[TPSS] WP (P-6m2), +3% biaxial strain in the (0001) plane, other dimensions held: computed band gap = 0.00 eV; vs expt.: unstrained WP (Pnma): band gap 0 eV (a metal, no gap)
[DFT-PBE] monoclinic Ir-Bi compound IrBi2 (P2_1/c): computed band gap = 0.00 eV; vs expt.: band gap 0 eV (monoclinic, a metal, no gap)
[DFT (LDA)] monoclinic Sc3AlB2N6 (Cm), at the lattice parameters of Ga3AlB2N6: computed band gap = 1.40 eV
[DFT-PBEsol] trigonal Al2NP (P3m1), -0.75% isotropic strain within the (0001) plane: computed band gap = 0.00 eV
[DFT-PBE] Mg2Hg3STe4 (Cm), on the lattice of Mg2Cd3STe4: computed band gap = 0.25 eV
[GW (G₀W₀@PBE)] alpha-LiAlO2 (R-3m), +1% uniaxial strain along [0001]: computed band gap = 9.24 eV
[GFN1-xTB (tight binding)] W4Se7Te (Cm), +1.2% biaxial strain in the (100) plane: computed band gap = 1.03 eV
[HSE06@PBE] tetragonal lithium tantalum niobium oxide Li2TaNbO6 (I4mm), -0.75% isotropic strain within the (001) plane: computed band gap = 4.05 eV
[DFT-HSE06] ferroelectric orthorhombic hafnia, -1.5% isotropic strain within the (001) plane: computed band gap = 6.03 eV; vs expt.: unstrained HfO2 (phase not stated): band gap 5.5 eV (bulk)
[revPBE] rorisite (CaFCl) (P4/nmm): computed band gap = 5.77 eV
[DFT (LDA)] hexagonal manganese diboride (P6/mmm), -0.8% isotropic strain within the (0001) plane: computed band gap = 0.00 eV; vs expt.: unstrained MnB2 (P6/mmm): band gap 0 eV (a metal, no gap)
[GLLB-SC] rhombohedral SnSiC2 (R3m), +1.6% isotropic strain within the (0001) plane: computed band gap = 2.07 eV
[PW91] orthorhombic hafnium titanium germanide HfTiGe2 (Cmmm), +1.5% isotropic strain within the (100) plane: computed band gap = 0.00 eV
[DFT-PBEsol] trigonal gold copper iodide AuCu2I3 (P3m1), -2.4% [11-20] uniaxial strain: computed band gap = 0.47 eV
[DFT-PBE] tetragonal lead titanium tin oxide Pb2TiSnO6 (P4/mmm): computed band gap = 1.85 eV
[GW (G₀W₀@PBE)] tetragonal magnesium tin oxide MgSnO2 (P4mm): computed band gap = 2.34 eV